Simulation summary

ordered ZnS<sub>0.5</sub>Se<sub>0.5</sub> (Pmmn) by MACE-MPA-0 (machine-learned potential) → formation energy from the elements -0.46 eV atom⁻¹
Co2Pt5Ir3Si5 (R3m), on the lattice of Co2Pt5Ni3Si5 by r2SCAN → average distance from each atom to its closest neighbor 2.332 Å, mean distance between the iridium site and the 8 closest atoms 2.498 Å
Al<sub>2</sub>Ga<sub>4</sub>PSb<sub>5</sub> (P3m1), +1.5% uniaxial strain along [1-100] by HSEsol → theoretical smallest valence-to-conduction band gap at the same k-point 0.287 eV
MnSi (manganese silicide) (Pm-3m) by PBEsol → bulk modulus B<sub>0</sub> 250 GPa [observed: MnSi (P213): bulk modulus = 167 GPa (X-ray diffraction in a diamond anvil cell)]
Sr<sub>2</sub>ZrRuO<sub>6</sub> (strontium zirconium ruthenium oxide) (Fm-3m) by PBEsol → theoretical E<sub>gap</sub> 0.00 eV
CsHgTlCl<sub>6</sub> (cesium mercury thallium chloride) (P312), +1% uniaxial strain along [11-20] by r2SCAN → theoretical smallest valence-to-conduction band gap at the same k-point 2.525 eV
chalcopyrite AgAlS<sub>2</sub> by HSE06 → theoretical E<sub>gap</sub> 3.17 eV [observed: band gap = 3.13 eV (single crystal, room-temperature gap)]
Br<sub>2</sub>I<sub>2</sub>Na<sub>2</sub>Zn (P1) by PBEsol (remark: doubtful) → direction-averaged hole mass m<sub>h</sub> (harmonic mean) 1.267 m0
CdMgPbSnTe<sub>4</sub> (P2/m) by PBEsol → theoretical E<sub>gap</sub> 0.00 eV
InSn<sub>2</sub>Sb<sub>3</sub> (indium tin antimonide) (Cmcm) by PBEsol → theoretical E<sub>gap</sub> 0.00 eV
intermetallic AuAgGa<sub>2</sub> (Cmcm), on the lattice of AuZnGa2 by HSE06 → N(E) within ~0.2 eV of E<sub>F</sub> 0.287 states/eV per atom
C<sub>26</sub>H<sub>16</sub>Se<sub>2</sub> (P2/c) by r2SCAN+D4 → conduction-band effective mass 2.38 m0
HfS<sub>7</sub>SeSn<sub>3</sub> (R3m) by PBEsol → formation energy from the elements -0.66 eV atom⁻¹
Ag2HgSnS3Se (Cm) by MS0 → atomic volume 25.5 Å^3/atom
BrH<sub>3</sub>LiN (P2<sub>1</sub>) by r2SCAN → conduction-band effective mass 0.43 m0
CNNbV (C2/m) by PBEsol → N(E) within ~0.2 eV of E<sub>F</sub> 0.394 states/eV per atom